Calculated properties

| Crystal | Symmetry | measured | Theory | Remark | Result |
|---|---|---|---|---|---|
| trigonal Mg2ZrBr6 | P3m1, no. 156 | - | r2SCAN+rVV10 | - | volumetric mass density 4.44 g/cm3; decomposition energy (negative if stable) 24 meV per atom; atomisation energy per atom 3.66 eV per atom |
| trigonal IrSeBr | P-3m1, no. 164 | - | r²SCAN | - | atomic volume 23.6 Å³ per atom |
| orthorhombic LaRhIn2 | Cmcm, no. 63 | - | r²SCAN | - | G 28 GPa; Young's modulus 76 GPa |
| cubic perovskite KVF3 | - | - | PBE0 | - | heat of formation -3.17 eV per atom |
| rhombohedral Ba3P2S8 | R-3m, no. 166 | - | r2SCAN+rVV10 | - | net spin moment 0.00 Bohr magnetons per atom |
| CaMn3O6 | R3 | - | r²SCAN | - | volumetric mass density 4.68 g/cm3; decomposition energy (negative if stable) 51 meV per atom; atomisation energy per atom 5.20 eV per atom |
| K3Nb3O6(BO3)2 | P31m | - | r2SCANh | - | net spin moment 0.00 Bohr magnetons per atom |
| KZnCrO3 | R3m | - | r²SCAN | the magnetic order is undecided | maximum atomic magnetic moment μ_max 2.50 μB; magnetisation μ0M 0.49 T; energy advantage of parallel spin alignment over the best alternative arrangement 0.0 meV per magnetic atom |
| monoclinic Y2NCl3 | C2/c, no. 15 | Y2NCl3 (C2/m): volume 21.86 Å³/atom (diffraction) | r²SCAN | - | atomic volume 21.9 Å³ per atom |
| WOsB8 | Pmma | - | PBE | - | net spin moment 0.00 Bohr magnetons per atom |
| monoclinic MgIn2Se4 | P21/m, no. 11 | - | r2SCAN+rVV10 | - | net spin moment 0.00 Bohr magnetons per atom |
| LiLuMgSe3 | R3m | - | HSE06 | - | calculated smallest direct gap 3.75 eV |
| TiSeBr | Pm | - | r²SCAN | - | heat of formation -1.34 eV per atom |
| rhombohedral CaLaFe2O6 | R-3, no. 148 | CaLaFe2O6 (P-1): volume 12.11 Å³/atom (diffraction) | r2SCAN+U | - | atomic volume 11.5 Å³ per atom |
| orthorhombic LaBiO2Se | Cmcm, no. 63 | - | HSE06+D3 | - | calculated smallest direct gap 3.07 eV; volumetric mass density 8.28 g/cm3; decomposition energy (negative if stable) -26 meV per atom |
| LiMnP | P4/nmm | density 3.05 g/cm³ (LiMnP type, measured density) | r²SCAN | - | volumetric mass density 3.14 g/cm3; decomposition energy (negative if stable) -109 meV per atom; atomisation energy per atom 3.50 eV per atom |
| monoclinic Ga5Al4As5Te6 | C2, no. 5 | - | r²SCAN | - | volumetric mass density 4.89 g/cm3; decomposition energy (negative if stable) 23 meV per atom; atomisation energy per atom 3.31 eV per atom |
| monoclinic Li2Fe3OsO8 | Cc, no. 9 | - | r2SCAN+U | - | volumetric mass density 5.70 g/cm3; decomposition energy (negative if stable) 54 meV per atom |
| monoclinic ZrTe3 | P21/m, no. 11 | volume 28.95 Å³/atom (293 K, diffraction) | r2SCAN+D4 | - | atomic volume 29.9 Å³ per atom |
| RbGeBO4 | P31c | - | PBE | - | atomic volume 13.5 Å³ per atom |
| monoclinic MnFeVO5 | C2/c, no. 15 | - | r²SCAN | - | maximum atomic magnetic moment μ_max 3.99 μB; magnetisation μ0M 0.00 T; energy advantage of parallel spin alignment over the best alternative arrangement -124 meV per magnetic atom |
| Mn8FeGe | P4/n | - | r²SCAN | - | maximum atomic magnetic moment μ_max 3.66 μB; magnetisation μ0M 0.00 T; Fermi-level spin polarization magnitude 0.0 %; energy advantage of parallel spin alignment over the best alternative arrangement -177 meV per magnetic atom |
| monoclinic K2Zn3(SeO3)4 | C2/c, no. 15 | - | r2SCAN+rVV10 | - | bulk modulus B 37 GPa |
| tetragonal RbI | I4/m, no. 87 | RbI (Fm-3m): volume 49.21 Å³/atom (diffraction) | rev-vdW-DF2 | - | atomic volume 61.9 Å³ per atom |
| trigonal BaFeGaO4 | P321, no. 150 | - | r2SCAN+U | - | net spin moment 0.00 Bohr magnetons per atom |
| tetragonal CaCoSi | P4/nmm, no. 129 | - | r²SCAN | - | atomic volume 19.1 Å³ per atom |
| rhombohedral PaSiN3 | R-3c, no. 167 | - | r²SCAN | - | volumetric mass density 9.90 g/cm3; decomposition energy (negative if stable) 281 meV per atom; atomisation energy per atom 6.42 eV per atom |
| cubic Li2CaGe | Fm-3m, no. 225 | - | r²SCAN | - | volumetric mass density 2.94 g/cm3; atomisation energy per atom 2.77 eV per atom |
| hexagonal MnNiGe | P63/mmc, no. 194 | - | r²SCAN | - | maximum atomic magnetic moment μ_max 3.76 μB; magnetisation μ0M 0.00 T; Fermi-level spin polarization magnitude 0.0 %; energy advantage of parallel spin alignment over the best alternative arrangement -15 meV per magnetic atom |
| LiAsSe2 | Cc | - | r²SCAN | - | volumetric mass density 4.38 g/cm3; decomposition energy (negative if stable) -14 meV per atom; atomisation energy per atom 3.01 eV per atom |
| trigonal VTcCl6 | P-31m, no. 162 | - | r2SCAN+U+rVV10 | - | atomic volume 25.0 Å³ per atom |
| ussingite (Na2AlSi3O8(OH)) | - | - | r²SCAN | - | heat of formation -2.75 eV per atom |